Simulation summary

Compound & Space group & Case & Functional & Remark & Result & experiment \\
\hline
S3 Te1 Zn4 & R3m & Cl_Te (site 2 of 2), on 1 of 6 sublattice sites & r2SCAN & - & calculated max. energy gap near EF 0.511 eV; calculated HOMO-LUMO gap 0.000 eV & - \\
indium gallium phosphide InGa6P7 & R3 & - & HSE06 & doubtful: the k-points may have missed a band edge, or a crossing of bands & calculated max. energy gap near EF 2.317 eV; calculated HOMO-LUMO gap 2.317 eV & - \\
titanium vanadium oxide TiVO3 & R32 & Ti_V×, 40-atom supercell & PBE0 & - & calculated max. energy gap near EF 0.315 eV; calculated HOMO-LUMO gap 0.000 eV; total magnetization of the cell 1 μB; largest local magnetic moment (spin contribution) 2.321 μB & - \\
wurtzite CdSe & P63mc & - & PBEsol+D3 & - & calculated max. energy gap near EF 0.480 eV; calculated HOMO-LUMO gap 0.480 eV & band gap 1.75 eV (hexagonal, 293 K) \\
cubic SnO2 & Pa-3 & W_Sn, on 1 of 8 sublattice sites & r2SCAN & doubtful: the moment doesn't fit the electron count, so bands are partly filled on this k-mesh & calculated max. energy gap near EF 1.785 eV; calculated HOMO-LUMO gap 0.000 eV & undoped SnO2 (P42/mnm): band gap 3.6 eV (300 K, optical) \\
Cd5HgTe6 & P1 & Cl substituting for Te (site 3 of 3), 1 in 18 & r2SCAN & - & calculated max. energy gap near EF 0.778 eV; calculated HOMO-LUMO gap 0.000 eV & - \\
Zn4Ge4SiAs7 & P1 & close pair & HSE06 & - & calculated max. energy gap near EF 0.719 eV; calculated HOMO-LUMO gap 0.000 eV & - \\
gallium vanadium oxide GaVO4 & Cmcm & - & HSE06 & - & calculated max. energy gap near EF 4.878 eV; calculated HOMO-LUMO gap 4.878 eV & - \\